First-principles data

DFT-PBE gives MgMn5S3Se3 in P3m1 (-3% biaxial strain in the (10-10) plane) a c-axis lattice parameter of 19.34 angstrom, a crystallographic density D_x of 3.692 g cm⁻³, an average nearest-neighbor distance of 2.460 angstrom, a minimum first-shell distance around Mn of 2.390 angstrom, a longest center-to-vertex distance in the Mn coordination polyhedron of 2.566 angstrom and a (10-10) out-of-plane strain of 3.497 %.
PBE+D3(BJ) predicts that hexagonal Al2SeS in #187 has a direction-averaged hole mass m_h (harmonic mean) of 0.516 m₀, a modulus of rigidity (Hill average) of 19.90 GPa, a Hill-averaged Young's modulus of 49.57 GPa, an elastic constant C11 of 102.4 GPa and an elastic constant C12 of 27.70 GPa.
DFT (LDA) predicts that TaMoCo6 in P-6m2 has an atomic volume of 11 A^3/atom.
DFT-r2SCAN gives orthorhombic TiW2NbSi4 in #25 a heat of formation of -0.2 eV per atom.
DFT-r2SCAN gives orthorhombic Pt2Ge3 in #62 (+0.8% [001] uniaxial strain) an atomic volume of 18 A^3/atom.
DFT-PBE gives monoclinic Ga6AlP2As5 in #8 a wavenumber of the lowest-lying optical phonon at the Brillouin zone centre (negative if imaginary) of 64.62 cm⁻¹.
DFT-PBE gives wurtzite MnN a magnetization M of 0.7 μ_B/atom.
DFT-r2SCAN predicts that hexagonal Mn2SSe in #187 (under an applied pressure of 15 GPa) (remark: doubtful: the result may owe much to the strain of another method's geometry) has a near-Fermi-level density of states (DOS, window half-width ≈ 0.2 eV) of 0.093 states/eV per atom and a maximum local spin moment of 3.165 Bohr magnetons.
DFT (LDA) gives tetragonal Ga5P2As3 in #119 (-2.4% biaxial strain in (001), no Poisson relaxation) a theoretical minimum direct energy gap of 1.214 eV. As measured, unstrained GaAs0.6P0.4 (alloy, F-43m) has a band gap of 1.91 eV (300 K).
HSE06@PBE gives tetragonal HfZrO4 in #115 (uniaxial strain ∥ [001]: +2.4%, transverse dimensions constant) a theoretical band gap of 6.4 eV.
PET-MAD-S 1.6 (machine-learned potential) gives Al2AsSb in P4/mmm (remark: without LO-TO splitting) a highest-frequency Γ mode without LO–TO splitting of 270 cm⁻¹.
PET-OMat-S (machine-learned potential) predicts that rhombohedral Co3InPbS2 in #166 (biaxially strained by -3% in the (0001) plane) has an atomic volume of 16 A^3/atom.
DFT-PBEsol predicts that monoclinic Ru2GeSi in #4 (-0.8% [001] uniaxial strain) has an atomic volume of 13 A^3/atom.
DFT-PBE predicts that rhombohedral SrAl2SnO6 in #146 (remark: doubtful) has a direction-averaged hole mass m_h (harmonic mean) of 2.286 m₀.
DFT-PBE predicts that a sheet of Nb3Se4 has an E_vac − E_F of 5.2 eV.
DFT-HSE06 predicts that cubic MgO in #225 (under an applied pressure of 10 GPa) has a theoretical band gap of 7.1 eV. Measurements on MgO (Fm-3m) at ambient pressure find a band gap of 7.8 eV.
DFT-PBEsol predicts that rhombohedral YZnPO in #166 (+1.6% biaxial strain in (10-10), no Poisson relaxation) has an average nearest-neighbor distance of 2.307 angstrom, a minimum first-shell distance around Y of 2.250 angstrom and a longest center-to-vertex distance in the Y coordination polyhedron of 2.313 angstrom.
PBE+D3(BJ) gives trigonal TaSn2S4Se2 in #156 (cell parameters taken from VSn2S4Se2) an average nearest-neighbor distance of 2.569 angstrom and a mean distance d_avg of the 6 nearest atoms from the Ta site of 2.567 angstrom.
PET-OMat-S+D3(BJ) (machine-learned potential) predicts that orthorhombic Sc2YInN4 in #25 has a bulk modulus B of 183 GPa.
rev-vdW-DF2 predicts that PHF2 in P212121 (-1% biaxial strain in the (001) plane) has an atomic volume of 13 A^3/atom.
PBE+D3(BJ) gives ZnGeN2 in R3m a modulus of rigidity (Hill average) of 75.79 GPa, a Hill-averaged Young's modulus of 194.7 GPa, an elastic constant C11 of 267.6 GPa, an elastic constant C12 of 107.2 GPa, an elastic constant C13 of 75.03 GPa and an elastic constant C33 of 304.3 GPa.
GW (G₀W₀@LDA) predicts that CaMg2Sb2 in P-3m1 (+1% uniaxial strain along [11-20]) has a theoretical band gap of 1.3 eV.
Stillinger-Weber (force field) predicts that trigonal ZnCdHg2S2Te2 in #156 (biaxially strained by -1% in the (0001) plane) has a ΔE vs. the undeformed cell of 1.610 meV per atom and a mean biaxial stress (tension positive) of -0.942 GPa.
GLLB-SC gives monoclinic Sn3PtS6Se2 in #8 (under an applied pressure of 1 GPa) a theoretical band gap of 1.3 eV.
DFT (LDA) predicts that cubic RbMnF3 (+1% [110] uniaxial strain) has a magnetization M of 0.0 μ_B/atom.
DFT-PBE gives TaSnS4 in Cmmm a near-Fermi-level density of states (DOS, window half-width ≈ 0.2 eV) of 0.278 states/eV per atom.
DFT (LDA) predicts that orthorhombic Cu2GeSe3 in Imm2 has an atomic volume of 21 A^3/atom. In the lab, Cu2GeSe3 (Cc) shows a volume of 21.48 Å³/atom (293 K, diffraction).
SevenNet-l3i5 (machine-learned potential) gives rhombohedral PbCdSe2 in #160 an atomic volume of 35 A^3/atom.
rSCAN gives cubic LaPb2TaO6 in #225 a theoretical minimum direct energy gap of 2.064 eV.
DFT-PBE gives O3-NaScO2 (+2.4% [0001] uniaxial strain) a length of lattice vector a of 3.178 angstrom, a c-axis lattice parameter of 16.83 angstrom, a crystallographic density D_x of 3.384 g cm⁻³, an average nearest-neighbor distance of 2.236 angstrom, a minimum first-shell distance around O of 2.152 angstrom and a longest center-to-vertex distance in the O coordination polyhedron of 2.152 angstrom. Measurements on unstrained NaScO2 (R-3m) find a = 3.166, c = 16.27 Å (diffraction).
DFT-PBE gives GaAlN2 in Cm (-2.4% biaxial strain in the (100) plane) a longest center-to-vertex distance in the N coordination polyhedron of 1.962 angstrom and a (100) out-of-plane strain of 1.158 %.
PET-OMAD-S (machine-learned potential) gives rhombohedral IrAl3 in #166 (-0.8% [1-100] uniaxial strain) a ΔE vs. the undeformed cell of 0.501 meV per atom and a uniaxial stress (tension positive) of -1.337 GPa.